When rhombohedral GeTe (shear strain of +0.75% between the [0001] and [1-100] directions) is calculated with HISS+SOC, the theoretical Eg is 0.70 eV. Experimentally, unstrained GeTe (R3m) has an optical gap of 0.8 eV (crystalline, approximate absorption edge, probably Burstein-shifted above the true gap).

We ran HSE on Li2O (Pnma) and found that its theoretical Eg is 7.52 eV. Experiment gives Li2O (Fm-3m) a band gap of 8.0 eV.